Compound, Symmetry, System, Method, Remark, Result, expt.
Ga8P6AsSb, Amm2, "N dopant on a P site (site 3 of 3), 8.33% N", DFT-HSE06, -, theoretical largest E_g near the Fermi energy 0.660 eV; theoretical E_LUMO − E_HOMO 0.660 eV, -
NaRa2O6At, Fm-3m, -, GAM, -, theoretical largest E_g near the Fermi energy 3.381 eV; theoretical E_LUMO − E_HOMO 0.989 eV, -
GaAl4P2Sb3, Cm, "As dopant on a Sb site (next to 2 Al and 2 Ga), 1 in 9", DFT (LDA), -, theoretical largest E_g near the Fermi energy 0.693 eV; theoretical E_LUMO − E_HOMO 0.693 eV, -
InSiS3, P-31m, "Sb dopant on a Si site, 1 in 6", CAM-B3LYP, doubtful, theoretical largest E_g near the Fermi energy 2.846 eV, -
K2AuSb, Cmcm, "neutral Au-on-K antisite, 32-atom cell", N12, -, theoretical largest E_g near the Fermi energy 1.014 eV; theoretical E_LUMO − E_HOMO 1.014 eV, -
Sr3CaIrO6, R-3c, "N dopant on an O site, 1 in 24", DFT-HSE06, "doubtful: the cells may differ in a second way, such as a distortion that only some of them made, so their differences needn't come from the stated change", theoretical largest E_g near the Fermi energy 1.827 eV; theoretical E_LUMO − E_HOMO 1.381 eV, -
MgVO2, I41/amd, -, DFT-r2SCAN, -, theoretical largest E_g near the Fermi energy 1.549 eV; theoretical E_LUMO − E_HOMO 1.549 eV, -
2H-CuAlO2, P63/mmc, "S dopant on an O site, 1 in 16", DFT-HSE06, -, theoretical largest E_g near the Fermi energy 3.414 eV; theoretical E_LUMO − E_HOMO 3.414 eV, -
Ca4N2Se, Cmcm, -, DFT-HSE06, -, theoretical largest E_g near the Fermi energy 1.743 eV; theoretical E_LUMO − E_HOMO 1.743 eV, -
Cd5ZnS5Te, Cm, "neutral S vacancy (site 5 of 5), 36-atom cell", DD-r2SCANH, -, theoretical largest E_g near the Fermi energy 2.161 eV; theoretical E_LUMO − E_HOMO 2.161 eV, -
Ni2VPO7, Cm, -, GW (G0W0@r2SCAN), -, theoretical largest E_g near the Fermi energy 3.925 eV; theoretical E_LUMO − E_HOMO 3.925 eV, -
Rb2Po3, Cc, -, DFT-HSE06, -, theoretical largest E_g near the Fermi energy 0.682 eV; theoretical E_LUMO − E_HOMO 0.682 eV, -
rhombohedral As2Te3, -, "Ta dopant on an As site, 1 in 14", DFT (LDA), "doubtful: the moment doesn't fit the electron count, so bands are partly filled on this k-mesh", theoretical largest E_g near the Fermi energy 0.387 eV; theoretical E_LUMO − E_HOMO 0.000 eV, "undoped As2Te3 (alpha, monoclinic, C2/m): band gap 0.46 eV"
CdZnSeTe, Pmn21, "Ga dopant on a Zn site, 25% Ga", DFT-HSE06, -, theoretical largest E_g near the Fermi energy 0.590 eV; theoretical E_LUMO − E_HOMO 0.000 eV, -
Mg2SiO4, P-3m1, "Pt dopant on a Mg site (site 2 of 2), 6.25% Pt", DFT-PBEsol, doubtful, theoretical largest E_g near the Fermi energy 1.342 eV, "undoped Mg2SiO4 (forsterite, Pnma): band gap 8.8 eV (298 K, approximate value)"
TeBr4, C2/c, "neutral He interstitial, 30-atom cell", DD-r2SCANH, -, theoretical largest E_g near the Fermi energy 3.602 eV; theoretical E_LUMO − E_HOMO 3.602 eV, -
wolframite-type ScTaO4, P2/c, "Li substituting for Sc, 1 in 4", DD-r2SCANH, -, theoretical largest E_g near the Fermi energy 3.057 eV; theoretical E_LUMO − E_HOMO 2.616 eV; highest spin magnetic moment among all atomic sites 0.733 μ_B, -
Cd7HgSe8, P3m1, "As substituting for Se (site 4 of 8), 1 in 24", DFT-HSE06, -, theoretical largest E_g near the Fermi energy 0.803 eV; theoretical E_LUMO − E_HOMO 0.000 eV, -
SrTa4O11, P6322, "S dopant on an O site (site 2 of 3), 1 in 22", SCAN0, -, theoretical largest E_g near the Fermi energy 4.834 eV; theoretical E_LUMO − E_HOMO 4.834 eV, -
cryolite (Na3AlF6), -, "Pb dopant on an Al site, 1 in 4", WC, -, theoretical largest E_g near the Fermi energy 4.102 eV; theoretical E_LUMO − E_HOMO 0.273 eV, -
Sr2SnO4, Cmce, "P substituting for Sn, 16.7% P", DFT-HSE06, -, theoretical largest E_g near the Fermi energy 3.947 eV; theoretical E_LUMO − E_HOMO 0.000 eV, "undoped Sr2SnO4 (Cmce): optical gap 4.6 eV (roughly, at an unstated temperature, by optical absorption)"
MgPbBr4, P2/m, "Sn dopant on a Pb site, 1 in 4", DD-r2SCANH, -, theoretical largest E_g near the Fermi energy 4.350 eV; theoretical E_LUMO − E_HOMO 4.350 eV, -
K3TaSeTe3, R3m, "Sb dopant on a Te site, 1 in 12", DFT-HSE06, -, theoretical largest E_g near the Fermi energy 0.981 eV; theoretical E_LUMO − E_HOMO 0.730 eV; net spin magnetization integrated over the cell 1 μ_B; highest spin magnetic moment among all atomic sites 0.322 μ_B, -
MgSc2MnO6, R-3, "Ca dopant on a Mg site, 1 in 4", DFT-PBEsol, -, theoretical largest E_g near the Fermi energy 1.685 eV; theoretical E_LUMO − E_HOMO 1.685 eV, -